{"compound": "chalcopyrite SnZnAs2", "space_group": "I-42d, #122", "system": "under biaxial strain of -0.5% in the (001) plane", "method": "GGA-PBEsol", "frequency of the lowest Γ-point optical mode (negative values denote imaginary frequencies) [cm⁻¹]": 58.73}
{"compound": "Rh5Co", "space_group": "P4/mmm", "system": "at 3 GPa", "method": "DFT-LDA", "magnetization M [μ_B/atom]": 0.0}
{"compound": "SrMgTaPt2", "space_group": "I-4m2", "method": "GGA-PBEsol", "(ρλ)_ab [10⁻¹⁶ Ω m²]": 14.79, "c-axis resistivity–mean free path product [10⁻¹⁶ Ω m²]": 15.55, "polycrystalline Poisson's ratio ν (Hill average)": 0.392, "polycrystalline P-wave velocity [km/s]": 3.645, "vt (polycrystal) [km/s]": 1.535, "Debye temperature from elastic wave velocities [K]": 186.9}
{"compound": "PbSi6C2Ge5", "space_group": "R3m, #160", "method": "MACE-MPA-0 (machine-learned potential)", "Voigt–Reuss–Hill shear modulus [GPa]": 30.97, "polycrystalline Young's modulus (Hill) [GPa]": 81.96, "elastic tensor component C11 [GPa]": 126.2, "elastic tensor component C12 [GPa]": 58.83, "elastic tensor component C13 [GPa]": 46.46, "elastic tensor component C33 [GPa]": 140.1}
{"compound": "monoclinic WZnO4", "system": "[010] axis strained by +2%, remaining dimensions unchanged", "method": "r2SCAN meta-GGA", "frequency of the lowest Γ-point optical mode (negative values denote imaginary frequencies) [cm⁻¹]": 80.65}
{"compound": "zircon-type VScO4", "space_group": "I41/amd, #141", "method": "r2SCAN meta-GGA", "remark": "without LO-TO splitting", "highest optical phonon frequency at Γ [cm⁻¹]": 934, "lab value": "highest zone-centre phonon 914.2 cm⁻¹ (powder, Raman)"}
{"compound": "ordered Rb0.6Li0.4I", "space_group": "Immm, #71", "method": "HSE06 hybrid DFT", "enthalpy of formation [eV atom⁻¹]": -1.6}
{"compound": "tungsten phosphide WP2", "space_group": "C2/m, #12", "system": "under biaxial strain of -3% in the (100) plane", "method": "GGA-PBEsol", "atomic volume [Å^3/atom]": 14, "lab value": "unstrained WP2 (C2/m): volume 14.60 Å³/atom (diffraction)"}
{"compound": "Sn2CN4", "space_group": "Aea2", "system": "+2.4% uniaxial strain along [001]", "method": "BLYP", "calculated energy band gap [eV]": 1.3}
{"compound": "intermetallic LaScZn4", "space_group": "P6/mmm, #191", "method": "SOGGA11", "enthalpy of formation [eV atom⁻¹]": -0.4}
{"compound": "ZnMg6S2Se5", "space_group": "R3m, #160", "method": "GGA-PBEsol", "frequency of the lowest Γ-point optical mode (negative values denote imaginary frequencies) [cm⁻¹]": 25.35}
{"compound": "tantalum silicide TaSi2", "space_group": "Fddd, #70", "method": "r2SCAN meta-GGA", "calculated energy band gap [eV]": 0.0, "lab value": "TaSi2 (P6422): band gap 0 eV (a metal, no gap)"}